Simulation summary

PBEsol gives anatase-type ZrO2 (+3% uniaxial strain along [001]) a V/N of 14.4 Å³ per atom. Experimentally, unstrained ZrO2 (P21/c) has a volume of 11.70 Å³/atom (diffraction).
PBEsol predicts that a 2D form of BiSbTe3 (remark: without LO-TO splitting) has a highest Γ-point phonon frequency of 171 cm⁻¹.
LDA predicts that Nd2CuO4 (I4/mmm, tetragonal) (+1.5% uniaxial strain along [001]) has an average strain perpendicular to the loading direction of -0.234 %.
PBEsol gives cubic SrZrO3 an arithmetic mean of the Voigt and Reuss shear moduli of 95.71 GPa, a Hill-averaged Young's modulus of 240.6 GPa, an elastic constant C11 of 343.4 GPa, an elastic constant C12 of 75.44 GPa and an elastic constant C44 of 76.22 GPa. When SrZrO3 (perovskite, Pnma) is measured, the Young's modulus is 170 GPa.